With r²SCAN, we obtain for Pd3Al (Pm-3m) an average volume per atom of 14.5 Å³ per atom.

With MACE-MPA-0+D3(BJ) (machine-learned potential), we obtain for CsAu2P (Cmcm) an average volume per atom of 31.5 Å³ per atom.

With PET-MAD-S 1.6 (machine-learned potential), we obtain for TaMo5 (C2/m) an average volume per atom of 16.1 Å³ per atom.

In experiments on NbPd3 (I4/mmm), the volume is 15.01 Å³/atom (diffraction). With HSE, we obtain for NbPd3 (P6_3/mmc) an average volume per atom of 15.2 Å³ per atom.

With PET-OMat-S (machine-learned potential), we obtain for Ba3NiRu2Ir3Sb4As2 (C2) an average volume per atom of 24.1 Å³ per atom.

With EAM (force field), we obtain for TiCu4Al (Cmmm) an average volume per atom of 13.9 Å³ per atom.

Calculations on PtCuAl4 (C2/m) with PET-OMat-S (machine-learned potential) yield an average volume per atom of 16.9 Å³ per atom.

As measured, NdCuSi (P63/mmc) has a volume of 20.01 Å³/atom (diffraction). Calculations on NdCuSi (P6_3/mmc) with PBEsol+U+D3(BJ) yield an average volume per atom of 18.8 Å³ per atom.

With HSE, we obtain for rock-salt barium polonide an average volume per atom of 46.3 Å³ per atom.

With GGA-PBEsol, we obtain for Tl3SeF (P2_1/m) an average volume per atom of 27.1 Å³ per atom.

Calculations on La3Ni2Ge2 (Immm) with r²SCAN yield an average volume per atom of 23.7 Å³ per atom.

When SbAs (R-3m) is measured, the volume is 25.35 Å³/atom (diffraction). Calculations on SbAs (Imm2) with r²SCAN+D3(BJ) yield an average volume per atom of 25.4 Å³ per atom.

Calculations on MnFe5Ni4 (P4mm) with MEAM (force field) yield an average volume per atom of 11.6 Å³ per atom.

Calculations on Zr4GaC (P4/mcc) with LDA yield an average volume per atom of 16.7 Å³ per atom.

Calculations on MoCoNi2Si5 (I-4m2) with GGA-PBEsol yield an average volume per atom of 13.2 Å³ per atom.

With MACE-MPA-0 (machine-learned potential), we obtain for Be4Sn4P4BiSb3 (P1) an average volume per atom of 24.0 Å³ per atom.